DFT results

Na2Sr9Ni4O18 (space group P321) by DFT-r2SCAN → formation enthalpy -2.21 eV per atom
tetragonal iron oxide (Fe5O8) (space group #96) by r2SCAN+U → bulk modulus 147 GPa
monoclinic Cu2O6SeTi (space group #12) by r2SCAN+rVV10 → magnetic moment 0.00 Bohr magnetons per atom
MnSeO4 (space group Cmcm) by r2SCAN+U+rVV10 → calculated energy gap 2.47 eV
NiCoSnS4 (space group P21) by r2SCAN+rVV10 → mass density 4.88 g cm⁻³, formation energy ΔEcp relative to the most competing phases 43 meV per atom, cohesive energy (E_coh) 4.17 eV per atom, density of states at the Fermi energy 0.20 per eV per atom
rhombohedral Ba6Ir5Ni5O30Rb4 (space group #166) by DFT-r2SCAN → bulk modulus 96 GPa
hexagonal AuCs8Ga3In5Tl3 (space group #173) by r2SCAN+rVV10 → magnetic moment 0.00 Bohr magnetons per atom
orthorhombic Al2O5Si (010) (space group #36) by DFT-r2SCAN (remark: may be polar) → γ_surf 1.43 J m⁻²
LaCu5Si (space group C2/m) by DFT-r2SCAN → formation enthalpy -0.24 eV per atom
hexagonal tungsten rhenium osmium carbide (WRe2Os2C2) (space group #194), (10-11) slab by DFT-r2SCAN → γ_surf 3.70 J m⁻²
monoclinic lithium nickel cobalt oxide (Li10Ni7Co3O20) (space group #12) by r2SCAN+U → mass density 4.91 g cm⁻³, formation energy ΔEcp relative to the most competing phases 11 meV per atom
trigonal B2O6RhY (space group #147) by DFT-r2SCAN → mass density 4.39 g cm⁻³, formation energy ΔEcp relative to the most competing phases 162 meV per atom, cohesive energy (E_coh) 6.30 eV per atom
half-Heusler AuSnY by DFT-r2SCAN → magnetic moment 0.00 Bohr magnetons per atom
Zn2HfSnN4 (space group I-4) by r2SCAN+rVV10 → calculated energy gap 1.86 eV
X1-Gd2O5Si by DFT-HSE06 → calculated smallest direct band-gap energy Eg,dir 6.60 eV, calculated fundamental gap including spin–orbit effects 6.38 eV; vs lab value: band gap = 5.95 eV, band gap = 5.95 eV (monoclinic, single crystal)
Ca4O3 (space group P4/nmm) by DFT-r2SCAN → magnetic moment 0.00 Bohr magnetons per atom
orthorhombic lanthanum bismuth zinc oxide (LaBiZnO4) (space group #19) by r2SCAN+rVV10 → V/N 16.1 Å³/atom
trigonal magnesium aluminum antimonide (MgAlSb) (space group #156) by r2SCAN+rVV10 → formation enthalpy -0.27 eV per atom
tetragonal vanadium manganese oxide (V3MnO) (space group #123) by DFT-r2SCAN → G 74 GPa, tensile modulus 185 GPa
triclinic calcium manganese niobium oxide (Ca2MnNbO6) (space group #1) by DFT-r2SCAN → mass density 4.62 g cm⁻³, formation energy ΔEcp relative to the most competing phases 13 meV per atom, cohesive energy (E_coh) 6.04 eV per atom
monoclinic NiO6P2 (space group #15) by r2SCAN+U → bulk modulus 77 GPa
triclinic F6SbSc (space group #1) by r2SCAN+rVV10 → V/N 14.8 Å³/atom
AcCoNi2 (space group R-3m), (10-17) surface by DFT-PBEsol → γ_surf 1.48 J m⁻²
orthorhombic C10Ca3CrFe4Lu2 (space group #38) by DFT-PBEsol → magnetic moment 0.00 Bohr magnetons per atom